Simulation summary

Formula & Space group & System & Functional & Remark & Result & experiment \\
\hline
SnTiO$_{3}$ & P2$_{1}$/m & -2.4% (010) biaxial strain & rVV10 & - & E(ε) − E(0) 4.748 meV per atom; mean in-plane stress (negative in compression) -2.240 GPa & - \\
Nb$_{2}$WAu$_{2}$ & I4/mmm & - & LDA & - & density of states N(E) averaged over approximately E$_{F}$ ± 0.2 eV 0.535 states/eV per atom & - \\
BaLu$_{2}$Ag$_{3}$ & P4/mmm & - & LDA & - & density of states N(E) averaged over approximately E$_{F}$ ± 0.2 eV 0.633 states/eV per atom & - \\
Na$_{2}$AlGaS$_{4}$ & I$\bar{4}$2m & keeping the Na$_{2}$AlGaSe$_{4}$ lattice & HSE06 & - & calculated direct band gap 3.498 eV & - \\
MgAl2O4 spinel & Fd-3m & - & PBEsol & without LO-TO splitting & highest Γ-point phonon frequency 742 1/cm & highest zone-centre phonon 782 cm⁻¹ (cubic spinel, single crystal, Raman spectroscopy) \\
KAuH$_{2}$ & Immm & - & MS1 & - & reciprocal of the direction-averaged inverse hole effective mass 0.540 m0 & - \\
NbCoSi & F$\bar{4}$3m & keeping the VCoSi lattice & r2SCAN & - & average nearest-neighbor distance 2.330 Å; average distance from the Nb site to its 4 nearest neighbors 2.330 Å & - \\
Zr$_{3}$WN$_{4}$ & Pmm2 & - & PBEsol & - & minimum optical phonon frequency ω$_{min}$ at the Γ point (imaginary modes negative) 129.4 1/cm; λ 0.447; mean free path of electrons at room temperature 4.768 nm & - \\
GaAl$_{2}$B$_{2}$Sb$_{5}$ & R3m & - & vdW-DF2 & - & minimum optical phonon frequency ω$_{min}$ at the Γ point (imaginary modes negative) 36.77 1/cm & - \\
Ca$_{2}$Ni$_{3}$As & R$\bar{3}$m & keeping the Ca$_{2}$Rh$_{3}$As lattice & PBEsol+DMFT & - & calculated band gap 0.00 eV & - \\
Co$_{3}$CuAl$_{2}$ & P4mm & -3% (001) biaxial strain & r2SCAN & without LO-TO splitting & highest Γ-point phonon frequency 354 1/cm & - \\
PdAu$_{3}$ & I4/mmm & - & PBEsol & - & volume 16.3 Å³/atom & - \\
argutite (GeO$_{2}$) & - & under uniaxial strain of -0.8% in the [001] direction & HSE06 & - & calculated band gap 3.79 eV & unstrained GeO2 (rutile, P42/mnm): band gap 4.68 eV \\
SnGe$_{7}$Si$_{4}$ & P1 & +1.6% (001) biaxial strain & LDA & - & volume 22.7 Å³/atom & - \\
NbAlCo$_{4}$ & F$\bar{4}$3m & - & r2SCAN & - & minimum optical phonon frequency ω$_{min}$ at the Γ point (imaginary modes negative) 26.33 1/cm & - \\
Sr$_{2}$OsRuFe$_{2}$Si$_{4}$ & C222 & - & LDA & not the ground state & density of states N(E) averaged over approximately E$_{F}$ ± 0.2 eV 0.871 states/eV per atom; spin polarisation near the Fermi level -44.69 %; maximum local spin moment 1.293 μB & - \\
YNaSSe & Cmmm & - & PBEsol & - & average high-frequency dielectric constant 6.508; long-wavelength index of refraction (isotropic average) 2.551 & - \\
MoRhCu$_{2}$ & P4/mmm & keeping the TiRhCu$_{2}$ lattice & r2SCAN & - & ρλ perpendicular to the c-axis 5.439 10⁻¹⁶ Ω m²; ρλ figure of merit for c-axis transport 9.990 10⁻¹⁶ Ω m² & - \\
Na2KPO4 & I-42m & - & r2SCAN & - & volume 13.8 Å³/atom & - \\
ScIrCoO$_{6}$ & P312 & keeping the LaIrCoO$_{6}$ lattice & HSE06 & doubtful & calculated band gap 1.35 eV & - \\
MgPbSi$_{2}$Sb$_{4}$ & I$\bar{4}$ & - & PBEsol & - & volume 30.0 Å³/atom & - \\
HfGeO$_{4}$ & C222$_{1}$ & - & HSE06 & - & calculated direct band gap 6.214 eV & - \\
AlZr$_{3}$Ti$_{2}$ & P4/mmm & - & PBEsol & - & bulk modulus B 105 GPa & - \\
InGaP$_{2}$O$_{8}$ & C2 & - & PBEsol & - & isotropic shear modulus μ (Hill approximation) 15.98 GPa; E$_{Hill}$ 34.64 GPa; Poisson's ratio (Voigt–Reuss–Hill average) 0.084; polycrystalline P-wave velocity 3.190 km s⁻¹; isotropic aggregate V$_{S}$ 2.150 km s⁻¹ & - \\